Simulation summary

1. GaAlNAs (space group Pmm2), -1% uniaxial strain along [001]: DFT (PBEsol) longest distance from As to its first shell of neighbours 2.382 Å, mean transverse strain 0.380 %
2. NaFe5F12 (space group Cmmm): PBE+U volume 12.9 Å³ per atom
3. silicon (Si): DFT (PBE) longitudinal speed of sound in a polycrystal 8.686 km/s, transverse speed of sound in a polycrystal 5.228 km/s, elastic Debye temperature 628.7 K [lab value: longitudinal speed of sound = 9 km/s (anisotropic), transverse speed of sound = 5.4 km/s, Debye temperature = 645 K (diamond, 300 K)]
4. ordered GaSe₀.₇₅S₀.₂₅ (space group P3m1), (0001)-plane biaxial strain: +1%: PBE+D3 mean electron effective mass 0.12 electron masses
5. YSc2N3 (space group Cmcm), -1.5% uniaxial strain along [010]: DFT (PBE) theoretical smallest direct gap 0.550 eV
6. chromium difluoride (CrF₂) (space group P4₂/mnm): DFT (PBE) (remark: not the ground state) density of states within about 0.2 eV of the Fermi level 0.457 states/eV per atom, largest spin moment on one atom 3.647 μB [lab value: CrF2 (P21/c): ordered moment = 3.96 μB (for Cr, 4.2 K)]
7. YGe₂TaO₈ (space group I4̄m2): MACE-MPA-0 (machine-learned potential) shear modulus (Hill average) 75.59 GPa, Young's modulus (Hill average) 199.7 GPa, elastic constant C11 309.2 GPa, elastic constant C12 74.40 GPa, elastic constant C13 131.6 GPa, elastic constant C33 418.4 GPa
8. TaRuO₄ (space group P2₁/c), uniaxially strained by +1.2% along [001]: DFT (PBEsol) lattice constant a 4.912 Å, lattice constant b 4.910 Å, lattice constant c 5.024 Å, density 9.486 g/cm³, mean distance to the nearest neighbour 2.012 Å, shortest distance from Ta to its first shell of neighbours 2.012 Å
9. dicobalt silicide (Co₂Si) (space group Fm3̄m): DFT (PBE) net magnetic moment 0.19 μB per atom
10. beta′-AgZn (space group Pm3̄m), (001)-plane biaxial strain: -1%: DFT (PBE) volume 15.9 Å³ per atom [lab value: unstrained AgZn (Pm-3m): volume = 15.72 Å³/atom (diffraction)]
11. CuAl5S8 (space group F-43m): PBE+D4 formation energy -1.14 eV per atom
12. nickel(II) chloride (NiCl₂), two-dimensional (2D) nanosheet, lattice parameters set to ZnCl₂ values: DFT (PBE) lowest optical phonon at the zone centre (negative if imaginary) 155.3 cm⁻¹
13. ZrTiSiN (space group R3m): PET-OMat-S (machine-learned potential) volume 14.2 Å³ per atom
14. MgVPCl (space group P4/mmm), on the lattice of MgVPBr: DFT (PBEsol) largest spin moment on one atom 2.611 μB
15. ordered Al₀.₅Ga₀.₅P₀.₅As₀.₅ (space group Cm): DFT (r2SCAN) lattice constant a 13.06 Å, lattice constant b 3.937 Å, lattice constant c 6.815 Å, density 3.899 g/cm³, mean distance to the nearest neighbour 2.388 Å, β of the conventional cell 100.1 °
16. ordered Sn₀.₂₅Ge₀.₅Si₀.₂₅O₂ (space group Cmm2): DFT (PBEsol) volume 9.7 Å³ per atom
17. PtNi₇Si₈ (space group Cm), uniaxially strained by -3% along [010]: DFT (PBE) lattice constant a 11.55 Å, lattice constant b 6.541 Å, lattice constant c 5.336 Å, density 6.845 g/cm³, mean distance to the nearest neighbour 2.304 Å, shortest distance from Pt to its first shell of neighbours 2.385 Å
18. cubic sodium magnesium fluoride: DFT (PBE) (remark: doubtful: it includes the strain energy of another functional's geometry) energy relative to the Pnma structure 42.15 meV/atom
19. ordered CoGe₀.₂₅Si₀.₇₅ (space group R3), (101̄0)-plane biaxial strain: -1%: PET-MAD-S 1.6 (machine-learned potential) volume 10.7 Å³ per atom
20. WSSe (space group Cm), (100)-plane biaxial strain: -0.8%: DFT-LDA (remark: doubtful) mean electron effective mass 0.45 electron masses
21. 2H-barium manganite (space group P6₃/mmc), FM state: WC (remark: doubtful: it includes the strain energy of another functional's geometry) formation energy -2.29 eV per atom
22. GdY₂O₄Cl (space group P4/mmm), at 3 gigapascals: DFT (PBE) net magnetic moment 0.88 μB per atom
23. Cu₂HgBr₄ (space group I4̄2m): GFN1-xTB (tight binding) (remark: without LO-TO splitting) highest zone-center phonon frequency 182 cm⁻¹
24. carbon dioxide (CO₂) (space group Ima2), (010)-plane biaxial strain: +1%: DFT (PBEsol) lattice constant a 8.686 Å, lattice constant b 6.313 Å, lattice constant c 4.077 Å, density 2.615 g/cm³, mean distance to the nearest neighbour 1.390 Å, shortest distance from C to its first shell of neighbours 1.380 Å [lab value: unstrained CO2 (solid, Pa-3): density = 1.56 g/cm³ (solid)]
25. Ga3AlN2As2 (space group Cmm2), +1% biaxial strain in the (001) plane: MACE-MPA-0 (machine-learned potential) (remark: doubtful: it relaxed to a cell whose proportions differ from the given one's by over 8%) energy relative to the unstrained cell 0.842 meV/atom, mean in-plane stress, positive in tension 0.804 GPa
26. ordered GaSb₀.₅PAs₀.₅ (space group Imm2): DFT (PBEsol) density of states within about 0.2 eV of the Fermi level 0.156 states/eV per atom, shear modulus (Hill average) 26.07 GPa, Young's modulus (Hill average) 66.69 GPa
27. YScAl2O6 (space group P-3m1): revTPSS hole mass (harmonic mean over directions) 1.162 m_e
28. Cd2AsBr (space group R3m): PBE+D3(BJ) (remark: doubtful: the cell is unstable against strain in DFT) elastic constant C11 47.52 GPa, elastic constant C12 53.02 GPa, elastic constant C13 12.44 GPa, elastic constant C33 33.45 GPa, elastic constant C44 3.89 GPa
29. ordered W₀.₅Mo₀.₅S₁.₂₅Se₀.₇₅, two-dimensional (2D) nanosheet, uniaxial strain of +3.6% in the sheet plane, transverse to the shortest primitive vector: DFT (r2SCAN) hole mass (harmonic mean over directions) 2.029 m_e, energy relative to the unstrained cell 14.41 meV/atom, uniaxial stress, positive in tension 4.205 N/m
30. ordered Ge₀.₇₅Sn₀.₂₅I₂ (space group P3m1): rev-vdW-DF2 mean electron effective mass 0.30 electron masses
31. AlGaV2Se8 (space group C2), +0.75% biaxial strain in the (001) plane: CHGNet 0.3.0 (machine-learned potential) energy relative to the unstrained cell 0.156 meV/atom, mean in-plane stress, positive in tension 0.113 GPa
32. BaSr₂MgGe₂O₈ (space group P3̄m1), (0001)-plane biaxial strain: -4.5%: GLLB-SC theoretical smallest direct gap 6.835 eV